1. GeBi₃SbTe₇ in P3m1: r2SCAN+rVV10 calculated bandgap energy 0.65 eV
2. BiSbN₂F₂, 2D sheet: r2SCAN+rVV10 calculated bandgap energy 2.19 eV
3. 4H-ZnSe in P6₃mc: PBEsol calculated bandgap energy 1.09 eV; vs lab value: ZnSe (F-43m): band gap = 2.58 eV (298 K)
4. HfPtSe₄ in P2/m: rVV10 (remark: doubtful: the gap is so narrow that the bands may be crossed or inverted) calculated bandgap energy 0.05 eV
5. In₃Ga₃N₄As₂ in P3m1, uniaxial [0001] strain of +2.25%: PBE calculated bandgap energy 0.00 eV
6. As₂Se₃, 2D sheet: HSE06+D3(BJ) calculated bandgap energy 1.28 eV
7. Sb2FeNiS2 in Pm, on the lattice of Nb2FeNiS2: PBE (remark: doubtful) calculated bandgap energy 0.00 eV
8. wurtzite ZnO in P63mc: r2SCAN calculated bandgap energy 1.25 eV; vs lab value: band gap = 3.2 eV (wurtzite)
9. anatase-type SnO2 in I41/amd: revPBE calculated bandgap energy 1.35 eV; vs lab value: SnO2 (phase not stated): band gap = 3.5 eV (before swift heavy ion irradiation)
10. V₂MoS₆ in P4₂/mnm, 5 GPa: WC calculated bandgap energy 0.00 eV
11. GeSiC₂ in P-4m2, -2.25% isotropic strain within the (001) plane: HSE06@PBE calculated bandgap energy 2.15 eV
12. BaSrZr2O6 in Amm2, +3% biaxial strain in the (100) plane, other dimensions held: HSE06@PBE calculated bandgap energy 5.20 eV
13. CaC₂-II: HSE06 calculated bandgap energy 3.15 eV
14. T2-V₅B₂Si, under uniaxial strain of +2.4% in the [100] direction, other dimensions fixed: optB88-vdW calculated bandgap energy 0.00 eV
15. NbMnIrNi in Pmm2, uniaxial [100] strain of +1%: PBEsol calculated bandgap energy 0.00 eV
16. β-Si₃N₄, -1% isotropic strain within the (0001) plane: GFN1-xTB (tight binding) calculated bandgap energy 5.12 eV; vs lab value: unstrained Si3N4 (amorphous): band gap = 5.0 eV (298 K)
17. Tc2Al in I4/mmm, -2.25% uniaxial strain along [001]: r2SCAN calculated bandgap energy 0.00 eV
18. MgAlLuO₄ in I4mm: PBE calculated bandgap energy 1.30 eV
19. Sn8S3Se3Te2 in Pm, on the lattice of Ge8S3Se3Te2: LDA calculated bandgap energy 0.00 eV
20. Ba₂ScTaO₆ in Pmm2, -3% isotropic strain within the (010) plane: PBEsol (remark: doubtful) calculated bandgap energy 1.03 eV; vs lab value: unstrained Ba2ScTaO6 (Fm-3m): band gap = 4.66 eV (powder, diffuse reflectance)
21. Mg₂HgIn₂Pb in Pm, -3% equibiaxial strain in (010), other strain components zero: PBEsol calculated bandgap energy 0.00 eV
22. BN, 2D sheet, +1.6% in-plane biaxial strain: PW91 calculated bandgap energy 4.56 eV
23. In4AsPSb2 in Pm: PBE calculated bandgap energy 0.00 eV
24. WSe2, sheet: revPBE calculated bandgap energy 1.50 eV
25. InGaO₃ in R3c, +1.5% isotropic strain within the (0001) plane: GLLB-SC calculated bandgap energy 3.46 eV; vs lab value: unstrained InGaO3 (β-Ga2O3 type, C2/m): band gap = 3.3 eV (approximate)
26. Pt₃SSe₅, 2D sheet: PBE calculated bandgap energy 1.41 eV
27. TaPtAl₂ in I4/mmm, keeping the TaNiAl₂ lattice: LDA calculated bandgap energy 0.00 eV
28. ZnTe, +1.6% equibiaxial strain in (001), other strain components zero: HSE06 calculated bandgap energy 1.76 eV; vs lab value: unstrained ZnTe (cubic, F-43m): band gap = 2.25 eV (300 K)
29. LiCuInS₃ in Imm2, 1.5 GPa: PBE calculated bandgap energy 0.00 eV
30. Pt₃NiGe₂Si₂ in Pm, uniaxial [001] strain of -1.2%: r2SCAN calculated bandgap energy 0.00 eV
31. BiSbTe3, sheet: WC calculated bandgap energy 0.79 eV
32. SrCa₆Pb in P4/mmm: PBE calculated bandgap energy 0.00 eV